trigonal AlGaInP$_{3}$ in P3m1
functional: DFT (r2SCAN)
lattice parameter along the a axis: 3.961 Å
c-axis lattice parameter: 9.751 Å
density ρ: 3.816 g cm⁻³
average nearest-neighbor distance ⟨d$_{NN}$⟩: 2.390 Å

D022 TaAl3 in I4/mmm
functional: vdW-DF-C09
volume per atom: 16 Å³/atom
experimental value: volume 15.75 Å³/atom (293 K, diffraction)

tetragonal Ru$_{2}$TaTi in P4/mmm
functional: LAK
remark: doubtful: it includes the strain energy of another functional's geometry
formation energy from the elements: -0.6 eV per atom

L12 Pd$_{3}$Ti in Pm$\bar{3}$m
functional: DFT (PBEsol)
mean magnitude of the group velocity on the Fermi surface: 2.593 10⁵ m/s
orientationally averaged unscreened plasma frequency: 2.626 eV
direction-averaged ρλ: 31.73 10⁻¹⁶ Ω m²

B2 cobalt aluminide in Pm$\bar{3}$m, +2% [001] uniaxial strain
functional: optB86b-vdW
ρλ figure of merit for c-axis transport: 12.57 10⁻¹⁶ Ω m²
strain energy per atom: 3.069 meV per atom
stress along the uniaxial loading direction (positive for tension): 3.760 GPa

cubic Cu$_{3}$Ir in Pm$\bar{3}$m
functional: DFT (r2SCAN)
volume per atom: 12 Å³/atom

B1 niobium(IV) carbide
functional: DFT (r2SCAN)
Debye temperature from elastic wave velocities: 769.0 K
experimental value: Debye temperature 761 K (NaCl type, calorimetric)

MgGeN2 in R-3m, +1.6% uniaxial strain along [0001], other dimensions held
functional: DFT (PBE)
strain energy per atom: 3.087 meV per atom
stress along the uniaxial loading direction (positive for tension): 6.443 GPa